Calculated properties

compound, space group, system, experiment, theory, remark, result
LiNbO3-type ZnSnO3, R3c, "substitutional hafnium impurity at the tin site, 1/8 substitution", undoped ZnSnO3 (R3c): band gap = 3.4 eV, hybrid DFT (HSE06), -, computed widest gap near the Fermi level 3.457 eV; computed gap between filled and empty levels 3.457 eV
L12 Mn3Sb, Pm-3m, "(111) facet, 4.3 Å thin film", -, DFT-PBEsol, -, density of states within about 0.2 eV of the Fermi level 1.291 states/eV per atom; spin polarisation near the Fermi level -6.07 %; largest spin moment on one atom 2.106 μB
WC-type HfS, P-6m2, "(11-20) facet, 8.4 Å thin film", -, hybrid DFT (HSE06), -, density of states within about 0.2 eV of the Fermi level 0.445 states/eV per atom
SrLaNiO4, I4mm, "(100) facet, 7.6 Å thin film", -, DFT-PBEsol, -, net magnetic moment 0.06 μB/atom
orthorhombic MgSiN2, -, "substitutional manganese impurity at the magnesium site, 1/8 substitution", "undoped MgSiN2 (wurtzite-type superstructure, orthorhombic, Pna21): band gap = 5.6 eV (powder, X-ray absorption and emission spectroscopy)", hybrid DFT (HSE06), -, computed widest gap near the Fermi level 4.602 eV; computed gap between filled and empty levels 4.602 eV; net spin moment of the cell 5 μB; largest spin moment on one atom 4.225 μB
SrMgCu2, P63/mmc, "neutral magnesium on the copper site, 32-atom supercell, elemental reference states", -, r2SCAN+SOC, doubtful: it includes the strain energy of another functional's geometry, formation energy 0.49 eV
Y2Pd2Al, P4/mbm, -, -, SevenNet-0 (machine-learned potential), -, bulk modulus 86 GPa
Y6MnAs2, P31m, "P substituting for As, 1 in 6", -, hybrid DFT (HSE06), doubtful: it includes the strain energy of another functional's geometry, substitution energy 0.19 eV
CrFePt6, P4/mmm, "substitutional ruthenium impurity at the iron site, 1/4 substitution", -, MS-B86bl, doubtful, density of states within about 0.4 eV of the Fermi level 1.053 states/eV per atom; spin polarisation near the Fermi level 20.83 %; net spin moment of the cell 23.42 μB; largest spin moment on one atom 3.468 μB
L11 PtCu, R-3m, "substitutional titanium impurity at the platinum site, 1/16 substitution", -, r2SCAN+SOC, -, density of states within about 0.4 eV of the Fermi level 0.505 states/eV per atom
W3MoSe4Te4, Pm, -, -, r2SCAN+D3(BJ), -, formation energy -0.34 eV/atom
In2AgAuAs4, P-1, -, -, DFT-PBEsol, -, volume 21.6 Å³/atom
CaPbSn2Te3S, C2/m, -, -, DFT (r2SCAN), -, mean electron effective mass 0.22 m_e
Fe3Pd4Ni, C2/m, -, -, hybrid DFT (HSE06), doubtful: it relaxed to a cell whose proportions differ from the given one's by over 8%, density of states within about 0.4 eV of the Fermi level 0.289 states/eV per atom; spin polarisation near the Fermi level -36.42 %; largest spin moment on one atom 3.642 μB
rock-salt ScS, Fm-3m, "substitutional carbon impurity at the sulfur site, 1/16 substitution", -, DFT (r2SCAN), -, lattice constant a 5.188 Å; mean distance from the doped site to its 6 nearest neighbours 2.325 Å; change in volume per atom -1.251 %
InGaAl3P5, R3m, "(11-20) surface, 7.8 Å film", -, HSE03, -, ionization energy 5.90 eV
Au6Ag5Ge, C2/m, -, -, DFT-PBEsol, -, lowest optical phonon at the zone centre (negative if imaginary) 34.81 cm⁻¹
LaIrRhAs2, Cmme, -, -, optB88-vdW, -, density of states within about 0.4 eV of the Fermi level 0.614 states/eV per atom
InSnCrF6, P3, -, -, r2SCAN+rVV10, doubtful; without LO-TO splitting, highest zone-center phonon frequency 550 cm-1
CaZnP, C2/m, "(110) facet, 7.4 Å thin film", -, hybrid DFT (HSE06), doubtful: it includes the strain energy of another functional's geometry, surface energy 1.09 J/m2
3R-WS2, R3m, -, WS2 (P63/mmc): formation enthalpy = -259.4 kJ/mol (thermochemical tables), HSE06+D3(BJ), doubtful: it includes the strain energy of another functional's geometry, formation energy -0.98 eV/atom
Sr3Bi2, R-3, "substitutional arsenic impurity at the bismuth site, 1/12 substitution", -, DFT (r2SCAN), -, lattice constant a 9.882 Å; lattice constant c 21.23 Å; mean distance from the doped site to its 8 nearest neighbours 3.397 Å; change in volume per atom -1.620 %
PdSn2, Fm-3m, -, -, DFT (r2SCAN), -, lattice constant a 6.487 Å
MgGa2Al2, I4/mmm, "(100) surface, 6.2 Å film", -, hybrid DFT (HSE06), doubtful, work function 4.44 eV
Y4CuSeS2, P2/m, "substitutional phosphorus impurity at the selenium site, 1/4 substitution", -, hybrid DFT (HSE06), -, density of states within about 0.4 eV of the Fermi level 0.434 states/eV per atom
BaPd2Ga, Pmmn, -, -, DFT (r2SCAN), -, formation energy -0.74 eV/atom
8H-SiC, P63mc, -, "band gap = 2.86 eV (8H, indirect, exciton gap)", WC, -, computed widest gap near the Fermi level 1.675 eV; computed gap between filled and empty levels 1.675 eV
Sc6P2S3O, P-1, "neutral scandium vacancy defect (next to 2 O, 1 P and 3 S), 36 atoms/cell", -, vdW-DF3-opt2, -, density of states within about 0.4 eV of the Fermi level 0.369 states/eV per atom
Ta3Nb4Rh, P4/mmm, -, -, PET-OMat-S (machine-learned potential), -, lowest optical phonon at the zone centre (negative if imaginary) 44.99 cm⁻¹
CdZn3Se4, I-42m, -, -, DFT-PBEsol, -, formation energy -0.63 eV/atom
CuCd2GaTeS3, Cm, -, -, PET-OMat-S (machine-learned potential), -, formation energy -0.50 eV/atom
Ta6WMo, I4/mmm, "neutral molybdenum on the tungsten site, 32 atoms/cell", -, DFT (r2SCAN), -, density of states within about 0.4 eV of the Fermi level 1.047 states/eV per atom